Task: estimate the DFT (PBEsol) result for alpha-quartz GeO2 (P3221).
Answer: volume per atom 13.6 Å³/atom
Measurements on GeO2 (P3221) find a volume of 13.53 Å³/atom (diffraction).

Task: estimate the DFT (PBEsol) result for NbTi (Cmmm).
Answer: a 3.222 Å, cell length b 4.569 Å, c 4.588 Å, D_calc 6.922 g/cm3, mean nearest-neighbour (NN) spacing 2.795 Å and shortest nearest-neighbor distance 2.795 Å